According to PBE, PbNdZnTaO6 in No. 216 (external pressure of 5 GPa) has a lattice constant a of 7.983 angstrom, a crystallographic density Dx of 9.056 g/cm3, an average nearest-neighbour interatomic distance of 2.144 angstrom, a d_min(O–first shell) of 1.968 angstrom, a longest center-to-vertex distance in the O coordination polyhedron of 2.024 angstrom and a volume change of -3.058 %. As measured, NaScSi2O6 (C2/c) has a = 9.844, b = 9.044, c = 5.354 Å (X-ray diffraction, on the paper's own axes). According to PBEsol, jervisite (NaScSi2O6) has a lattice constant a of 9.893 angstrom, a b lattice parameter of 9.054 angstrom, a lattice parameter c of 5.383 angstrom, a crystallographic density Dx of 3.177 g/cm3, an average nearest-neighbour interatomic distance of 1.752 angstrom and a β (conventional cell) of 107.3 deg.